crystal & space group & system & theory & remark & result & expt. \\
\hline
YTiNbIr2 & I-4m2 & - & LDA & doubtful: it includes the strain energy of another functional's geometry & formation energy -0.63 eV/atom & - \\
trigonal Br₆CdInTl & P312, trigonal & - & MACE-MPA-0 (machine-learned potential) & - & formation energy -1.03 eV/atom & - \\
rhombohedral IrRh & R3̄m, rhombohedral & - & r2SCAN & - & lattice constant a 2.705 Å; lattice constant c 13.28 Å; density 17.47 g/cm³; mean distance to the nearest neighbour 2.705 Å & - \\
orthorhombic GeRh₂Sb & Pmc2₁, orthorhombic & - & vdW-DF-cx & doubtful: it includes the strain energy of another functional's geometry & formation energy -0.43 eV/atom & - \\
cubic ordered LiCl₀.₇₅Br₀.₂₅ & Pm3̄m, cubic & - & BEEF-vdW & - & formation energy -1.88 eV/atom & - \\
3R-molybdenum(IV) selenide & - & (0001) plane strained biaxially by +2.4% & GFN1-xTB (tight binding) & doubtful: it relaxed to a cell whose proportions differ from the given one's by over 8% & volume 21.0 Å³/atom & - \\
MgZrNi2 & Fm-3m & +0.75% shear strain between [001] and [110] & r²SCAN+rVV10 & - & density of states within about 0.2 eV of the Fermi level 0.684 states/eV per atom; mean Fermi velocity 4.851 10⁵ m/s; energy relative to the unstrained cell 0.186 meV/atom; shear stress 0.520 GPa & - \\
tetragonal Ga₂MgTi & P4/mmm, tetragonal & in the MgZrGa₂ lattice & MS2 & - & density of states within about 0.2 eV of the Fermi level 0.422 states/eV per atom; mean Fermi velocity 5.081 10⁵ m/s & - \\
tetragonal germanium(IV) oxide & I4₁/amd, tetragonal & - & r2SCAN & - & energy relative to the P21/c structure 9.25 meV/atom & - \\
CaMg5Se6 & C2/m & -0.5% biaxial strain in the (100) plane & r²SCAN+rVV10 & - & energy relative to the unstrained cell 0.458 meV/atom; mean in-plane stress, positive in tension -0.698 GPa & - \\
orthorhombic NiPt₂Sc & Cmmm, orthorhombic & - & MS-B86bl & - & volume 14.7 Å³/atom & - \\
rhombohedral AsPPbZn & R3m, rhombohedral & - & PET-OMAD-S (machine-learned potential) & metallic, and in good metals electrons carry most of the heat; the lattice part leaves out scattering by electrons, so may be too high & lowest optical phonon at the zone centre (negative if imaginary) 36.16 cm⁻¹; mean lattice thermal conductivity at 300 K 7.074 W/(m K); lattice thermal conductivity across the c axis at 300 K 8.711 W/(m K); lattice thermal conductivity along the c axis at 300 K 3.799 W/(m K); mean lattice thermal conductivity at 300 K with a single isotope of each element 7.235 W/(m K) & - \\
orthorhombic ordered Cs₀.₈K₀.₂Cl₀.₂I₀.₈ & Immm, orthorhombic & - & MACE-MPA-0 (machine-learned potential) & - & elastic Debye temperature 99.21 K & - \\
HfSn2O6 & P-31m & - & N12 & without LO-TO splitting & highest zone-center phonon frequency 717 cm-1 & - \\
hexagonal ordered Mg₀.₇₅Zn₀.₂₅O & P6̄m2, hexagonal & (0001) plane strained biaxially by +0.75% & r2SCAN & - & energy relative to the unstrained cell 0.926 meV/atom; mean in-plane stress, positive in tension 1.931 GPa & - \\
trigonal Hf₃S₃Se₂Te & P3m1, trigonal & (0001) plane strained biaxially by +0.75% & r²SCAN+D3(BJ) & - & density of states within about 0.2 eV of the Fermi level 0.141 states/eV per atom; energy relative to the unstrained cell 1.298 meV/atom; mean in-plane stress, positive in tension 1.094 GPa & - \\
TaV2Ir3Rh3Zn3 & Imm2 & - & PBEsol & - & volume 13.7 Å³/atom & - \\
hexagonal strontium digallide & P6₃/mmc, hexagonal & - & PBEsol & - & density of states within about 0.4 eV of the Fermi level 0.234 states/eV per atom; highest zone-centre vibration of the computed cell 194.7 cm⁻¹; Drude plasma energy (mean over directions) 2.289 eV; Drude plasma energy (in the basal plane) 2.506 eV; resistivity times mean free path, ρλ (mean over directions) 52.87 10⁻¹⁶ Ω m²; resistivity times mean free path, ρλ (in the basal plane) 45.84 10⁻¹⁶ Ω m² & - \\
tetragonal ordered Hg₀.₂Zn₀.₈S & I4̄, tetragonal & - & PBEsol & - & calculated band gap 1.40 eV & - \\
hexagonal AlB₂N₃ & P6₃mc, hexagonal & at 12 GPa & r2SCAN & - & change in volume -3.735 % & - \\
tetragonal AuBaIn₃ & I4mm, tetragonal & - & r²SCAN+rVV10 & - & volume 27.3 Å³/atom & - \\
trigonal CaF₆W & P312, trigonal & - & PBEsol & - & elastic constant C33 68.19 GPa; elastic constant C44 29.30 GPa; Poisson's ratio (Hill average) 0.311; longitudinal speed of sound in a polycrystal 3.291 km/s; transverse speed of sound in a polycrystal 1.724 km/s; elastic Debye temperature 231.5 K & - \\
cubic HNTi & F4̄3m, cubic & - & BLYP & - & volume 8.8 Å³/atom & - \\
tetragonal Ba₄C₂CuNaO₁₀ & I4̄2m, tetragonal & at 12 GPa & DD-RSH-CAM & - & calculated band gap 5.36 eV & - \\
tetragonal AlCuHg₂Te₄ & I4̄, tetragonal & - & GW (G₀W₀@HSE06) & - & calculated band gap 0.98 eV & - \\
ScCuTe2 & R3m & - & MACE-MPA-0 (machine-learned potential) & - & formation energy -0.84 eV/atom & - \\
triclinic ordered Al₁.₂₅Ga₀.₇₅O₃ & P1, triclinic & - & PET-MAD-S 1.6 (machine-learned potential) & - & energy of mixing from Ga2O3 and Al2O3 in the Pbcn structure 4.939 meV/atom & - \\
tetragonal MoNi₃Ru₃Ti & P4mm, tetragonal & - & revTPSS & - & volume 12.7 Å³/atom & - \\
orthorhombic Cd₃PbSe₃Te & Pmm2, orthorhombic & (010) plane strained biaxially by -1.5% & r2SCAN & - & lattice constant a 4.412 Å; lattice constant b 9.330 Å; lattice constant c 6.344 Å; density 5.781 g/cm³; mean distance to the nearest neighbour 2.706 Å; shortest distance from Se to its first shell of neighbours 2.637 Å & - \\
AsTe & I4/mmm & - & RPA@r²SCAN & doubtful: it includes the strain energy of another functional's geometry & formation energy 0.15 eV/atom & - \\
kotulskite (PdTe) & P63/mmc & -0.75% uniaxial strain along [0001] & HSE06 & - & calculated band gap 0.00 eV & unstrained PdTe (P63/mmc): band gap = 0 eV (a metal, no gap) \\
orthorhombic ordered SrPtSi₂.₅Ge₀.₅ & Amm2, orthorhombic & - & HSEsol & - & volume 18.3 Å³/atom & - \\